Ga₂InP₃ (space group P3m1) | LDA | K_0: 81 GPa
Hf₂SrBaO₆ (space group Amm2) | GGA-PBEsol | heat of formation: -3.29 eV/atom
ZrMn₂GeO₆ (space group R3) | rigid-ion Morse (force field) | isotropic shear modulus μ (Hill approximation): 96.77 GPa | E_VRH: 248.9 GPa | elastic stiffness coefficient c11: 331.3 GPa | elastic stiffness coefficient c12: 125.1 GPa | elastic stiffness coefficient c13: 136.2 GPa | elastic stiffness coefficient c33: 291.2 GPa
MnGaSr₂O₅F (space group Pmmm) | r²SCAN (remark: not the ground state) | total magnetic moment per atom: 0.31 μB/atom
NbTaAl₂O₈ (space group Immm) | r²SCAN | m_h* (harmonic average over directions): 1.636 m_e
Al₄VNbSc₂Sb₄ (space group C222), biaxial ε_∥ = -1.6%, (010) plane | GGA-PBEsol | volume per atom: 18.5 Å³/atom
K2CoNiF6 (space group Fm-3m) | PBE+U | lattice constant a: 8.180 Å
Sn₂PbSe₃ (space group P3̄m1), uniaxially strained by -3% along [0001] | SevenNet-l3i5 (machine-learned potential) | lowest q = 0 optical phonon frequency ν_opt (minus sign if imaginary): -26.52 1/cm
AgI (space group F4̄3m), initial space group I4̄m2 | GFN1-xTB (tight binding) | volume per atom: 36.0 Å³/atom; vs experiment: volume 34.31 Å³/atom (diffraction)
CrMoC2 (space group R-3m) | rSCAN | volume per atom: 9.7 Å³/atom
SnBeCTe (space group R3m) | rev-vdW-DF2 | volume per atom: 18.1 Å³/atom
Zn₃SnTe₄ (space group P4/mmm), at 1 GPa | r²SCAN | lattice constant a: 4.170 Å | lattice constant c: 11.61 Å | calculated density: 6.788 g/cm³ | mean nearest-neighbour (NN) spacing: 2.827 Å | shortest bond length from Zn to its first coordination sphere: 2.786 Å | maximum first-shell bond length around zinc: 3.016 Å
SnCaCl₄ (space group P4/nmm), at 4 GPa | rev-vdW-DF2 | volume strain ε_V: -12.21 %
Sc2Sb2SeTe5 (space group Cm) | LDA | volume per atom: 28.0 Å³/atom
Cs₃BrI₂ (space group I4/mmm), biaxial ε_∥ = -0.75%, (001) plane | r²SCAN | E(ε) − E(0): 0.519 meV atom⁻¹ | average in-plane stress (tensile positive): -0.213 GPa
hcp Co, biaxial ε_∥ = -1%, (0001) plane | MEAM (force field) | E(ε) − E(0): 2.665 meV atom⁻¹ | average in-plane stress (tensile positive): -3.943 GPa
cubic BaCl₂ (space group Fm3̄m), uniaxially strained by -0.75% along [001] | GGA-PBE | electron effective mass m*: 0.40 m_e
PbTlBr₃ (space group Pm3̄m) | GGA-PBEsol | volume per atom: 39.5 Å³/atom
Zr2CN (space group P4/mmm) | vdW-DF-cx | electronic DOS g(E_F): 0.245 states/eV per atom | mean Fermi speed: 8.050 10⁵ m/s
γ-Si₃N₄ (space group Fd3̄m), biaxial ε_∥ = -1.6%, (001) plane | GFN1-xTB (tight binding) | E(ε) − E(0): 7.745 meV atom⁻¹ | average in-plane stress (tensile positive): -8.839 GPa
Tc (space group Fm3̄m) | MACE-MPA-0 (machine-learned potential) | isotropic shear modulus μ (Hill approximation): 80.92 GPa | E_VRH: 220.7 GPa | elastic stiffness coefficient c11: 366.2 GPa | elastic stiffness coefficient c12: 222.5 GPa | elastic stiffness coefficient c44: 87.59 GPa | Poisson's ratio (Voigt–Reuss–Hill average): 0.364; vs experiment: Tc (hcp, P63/mmc): shear modulus 123 GPa (polycrystal, 298 K), Young's modulus 318 GPa (polycrystal, 298 K), Poisson's ratio 0.309 (polycrystal, 298 K)
Pd₄SiGe₃ (space group Pm) | PET-OMat-S (machine-learned potential) | volume per atom: 16.2 Å³/atom
TiZrBa₂O₆ (space group P4/mmm), uniaxially strained by +1.2% along [100] | rigid-ion Morse (force field) | volume per atom: 13.9 Å³/atom
AlB2-type TaB₂ (space group P6/mmm) | GGA-PBE | volume per atom: 9.2 Å³/atom; vs experiment: volume 8.90 Å³/atom (diffraction)
cubic perovskite NbKO₃, sheared by +0.75% between the [001] and [110] axes | GW (G0W0 from PBE) | computed bandgap energy: 2.48 eV
In₃BP₄ (space group R3m) | GGA-PBE (remark: doubtful: it includes the strain energy of another functional's geometry) | heat of formation: 0.03 eV/atom
Ag₂Lu (space group I4/mmm) | GGA-PBE | lowest q = 0 optical phonon frequency ν_opt (minus sign if imaginary): 108.3 1/cm
Y₂OSeTe (space group R3m) | GGA-PBE | computed min. direct gap: 1.032 eV
InP₂N₃ (space group Cm) | GW (G0W0 from PBE) | computed bandgap energy: 1.28 eV
ZnCdTe₂ (space group P4̄m2), +2.4% biaxial strain in (110), no Poisson relaxation | PBE+D3(BJ) | m_h* (harmonic average over directions): 0.145 m_e | E(ε) − E(0): 9.939 meV atom⁻¹ | average in-plane stress (tensile positive): 2.050 GPa
GaAlAg₂Te₄ (space group I4̄) | PBE0@PBE | computed bandgap energy: 1.99 eV
YbH2 (space group Pnma), +2% uniaxial strain along [100] | GGA-PBEsol | volume per atom: 10.8 Å³/atom; vs experiment: unstrained YbH2 (Pnma): volume 11.84 Å³/atom (diffraction)